Computed values

Within PBEsol, AuLa₂Sr (#99) is found to have a volume per atom of 32 Å^3/atom. Within PET-MAD-S 1.6+D3(BJ) (machine-learned potential), BaSiF₆ (#225) is found to have a volume per atom of 20 Å^3/atom. In experiments on BaSiF6 (R-3m), the volume is 13.08 Å³/atom (diffraction). Within MS-B86bl, L12 Al₃Ti (#221) is found to have a volume per atom of 16 Å^3/atom. Ag₂CuAu₃ (#12) was studied in r2SCAN, where its volume per atom equals 16 Å^3/atom. HfSn2PtS8 (C2/m) was studied in BEEF-vdW, where its volume per atom equals 23 Å^3/atom. Within PET-OMat-S (machine-learned potential), Cu₃BaO₄ (#65) (under biaxial strain of +3% in the (010) plane) is found to have a volume per atom of 16 Å^3/atom. Measurements on unstrained Cu3BaO4 (Cmmm) find a volume of 14.80 Å³/atom (diffraction). Within GFN1-xTB (tight binding), HfTi₃C₃N (#38) is found to have a volume per atom of 10 Å^3/atom. Cd3ZnTe4 (Amm2) was studied in r2SCAN, where its volume per atom equals 34 Å^3/atom. BiAlBa₂O₆ (#225) was studied in B1WC, where its volume per atom equals 13 Å^3/atom. Within SCAN+rVV10, HgZnTe2 (R3m) is found to have a volume per atom of 31 Å^3/atom. PdIrO₄ (#65) (under biaxial strain of +2.25% in the (001) plane) was studied in SevenNet-0 (machine-learned potential), where its volume per atom equals 11 Å^3/atom. BaSr₃AsBiO (#107) was studied in HISS, where its volume per atom equals 31 Å^3/atom. Within PET-MAD-S 1.6 (machine-learned potential), SnPb₆Se₇ (#166) is found to have a volume per atom of 29 Å^3/atom. Pt₂NbTi₃ (#123) was studied in HSE06, where its volume per atom equals 16 Å^3/atom. Ir₃CoSb₄Te₄ (#146) (under biaxial strain of -1.2% in the (0001) plane) was studied in PET-OMat-S (machine-learned potential), where its volume per atom equals 22 Å^3/atom. TiPdNiGa (F-43m) was studied in AM05, where its volume per atom equals 14 Å^3/atom. SnHf₂S₂Se₄ (#156) was studied in MACE-MPA-0+D3(BJ) (machine-learned potential), where its volume per atom equals 24 Å^3/atom. Within r2SCAN, WZrN₂ (#174) is found to have a volume per atom of 12 Å^3/atom. Within rigid-ion Morse (force field), rhombohedral Ca₃SiO₅ (under biaxial strain of -1.2% in the (101̄0) plane) is found to have a volume per atom of 14 Å^3/atom. As measured, unstrained Ca3SiO5 (R3m) has a volume of 13.10 Å³/atom (diffraction). Within r2SCAN, MoMgO₄ (#14) is found to have a volume per atom of 27 Å^3/atom. Experimentally, MoMgO4 (C2/m) has a volume of 13.23 Å³/atom (293 K, diffraction). GaZn₂Ti₃ (#123) (under biaxial strain of -1.5% in the (001) plane) was studied in AM05, where its volume per atom equals 15 Å^3/atom. Cd₂MgSTe₂ (#156) was studied in N12, where its volume per atom equals 30 Å^3/atom. Within r2SCAN, PtCuMoTa (#47) is found to have a volume per atom of 15 Å^3/atom. WMo₂H₃ (#63) was studied in LDA, where its volume per atom equals 9 Å^3/atom.